Computed values

1. Y2ZnGeN4 (space group I-4): HSE (remark: without LO-TO splitting) top zone-centre optical mode 694 cm-1
2. HgBaF4 (space group P4/mmm): HSE12s calculated direct band gap 4.744 eV, median energy of optical excitations 14.26 eV
3. Ti3AuAl2 (space group P4/mmm): HSE lowest zone-center optical phonon frequency (negative if imaginary) 88.93 cm-1
4. Hf4ZrN4 (space group I4/m): SevenNet-l3i5 (machine-learned potential) lowest zone-center optical phonon frequency (negative if imaginary) 105.3 cm-1
5. IrTlTe2 (space group P-3m1), in the KIrTe2 lattice: LDA (VWN) electronic DOS in a window of about ±0.2 eV centered on the Fermi energy 0.292 states/eV per atom, avg. Fermi velocity v_F 4.202 10⁵ m/s
6. SrCaTi2N4 (space group P4mm): GGA-PBEsol heat of formation -1.53 eV/atom
7. HgNa2SiSe4 (space group I-42m): r²SCAN lowest zone-center optical phonon frequency (negative if imaginary) 31.46 cm-1
8. HfO2 (space group Pmn21): evGW0@PBEsol calculated band-gap energy 5.82 eV [experiment: HfO2 (monoclinic, P21/c): band gap = 5.7 eV]
9. Bi2SiO5 (space group Cmc21), +3.6% shear strain between [001] and [010]: WC calculated band-gap energy 2.75 eV
10. Zn6SSeTe4 (space group P3m1): HSE calculated band-gap energy 1.49 eV
11. Hg2Mg2S2SeTe (space group Cm): HSE E_mix (ref. Hg4S2SeTe and Mg4S2SeTe, both Cm) 12.79 meV/atom
12. calcium disulphide (space group Cmcm): GGA-PBEsol mean atomic volume 23.4 Å³/atom
13. AgLaPbSeTe2 (space group Cmcm): HISS+SOC (remark: doubtful) electron effective mass m* 0.32 m0
14. AuCu2La (space group P4/mmm): vdW-DF3-opt1 mean atomic volume 19.6 Å³/atom
15. ordered SnS0.6Se0.4 (space group R-3m): PET-MAD-S 1.6 (machine-learned potential) heat of formation -0.42 eV/atom
16. V2CdZnCu2O8 (space group C2/m): r2SCAN+D3(BJ) electron effective mass m* 5.82 m0
17. ZnCu2SiSSe3 (space group Cm): r2SCAN-L m_h* (harmonic average over directions) 0.382 m0
18. ordered SnS0.8Se0.2 (space group R-3m): vdW-DF-cx mean atomic volume 24.4 Å³/atom
19. lithium zinc arsenide (space group P63/mmc): GGA-PBEsol heat of formation -0.39 eV/atom
20. Zn3Pt2Sc (space group P6/mmm), -0.5% equibiaxial strain in (0001): GGA-PBEsol mean atomic volume 15.8 Å³/atom
21. NbTi2Si2 (space group P4/mbm), uniaxial strain ∥ [110]: +3%, transverse dimensions constant: HSE12s+SOC electronic DOS in a window of about ±0.2 eV centered on the Fermi energy 0.366 states/eV per atom, E_strained − E_unstrained 14.58 meV/atom, uniaxial stress (tension positive) 9.965 GPa
22. Rh2Ni (space group Immm): HSE (remark: doubtful: it includes the strain energy of another functional's geometry) heat of formation 0.11 eV/atom
23. Fe3Cd2Si (space group R-3m), +1.6% equibiaxial strain in (0001): WC net spin moment 1.04 Bohr magnetons per atom
24. AgAlSe2 (space group P3m1), on the lattice of AgAlS2: GGA-PBEsol (remark: without LO-TO splitting) top zone-centre optical mode 429 cm-1
25. IrTi2Si3 (space group P4/mmm): MS2 calculated band-gap energy 0.00 eV
26. zirconium sulfocarbide MAX phase, -3% equibiaxial strain in (10-10): HSE calculated band-gap energy 0.00 eV [experiment: unstrained Zr2CS (211 MAX phase, hexagonal, P63/mmc): band gap = 0 eV (metallic, no gap)]
27. pyrite-type stannic oxide (space group Pa-3), [110], [001] shear strain component = +2.25%: LDA (remark: without LO-TO splitting) top zone-centre optical mode 644 cm-1 [experiment: unstrained SnO2 (rutile (cassiterite), P42/mnm): highest zone-centre phonon = 773 cm⁻¹ (Raman)]
28. Pb2HgSnSe4 (space group P2/m): GGA-PBEsol heat of formation -0.39 eV/atom
29. Ge9C (space group R3m), under uniaxial strain of -1.6% in the [0001] direction: r²SCAN mean atomic volume 20.5 Å³/atom
30. HfSe (space group P63/mmc): RPA@r2SCAN heat of formation -1.19 eV/atom
31. Ge2N2O (space group Cmc21): HISS calculated band-gap energy 5.41 eV
32. Al4GeO8 (space group C2/m), uniaxial strain ∥ [100]: +2%, transverse dimensions constant: DSH calculated band-gap energy 7.87 eV